DFT results

Compound & Space group & Method & Volume [Å³/atom] & measured \\
\hline
orthorhombic K₂P₃ & Fmmm, orthorhombic & HSEsol & 28.0 & - \\
rhombohedral Li₂Ca(CO₃)₂ & R3̄, rhombohedral & r2SCAN+rVV10 & 10.4 & - \\
Rb2NpF6 & Cmcm & r²SCAN & 17.4 & - \\
Li5FeO4 & Aea2 & GGA-PBE & 9.8 & Li5FeO4 (Pbca): volume = 9.72 Å³/atom (diffraction) \\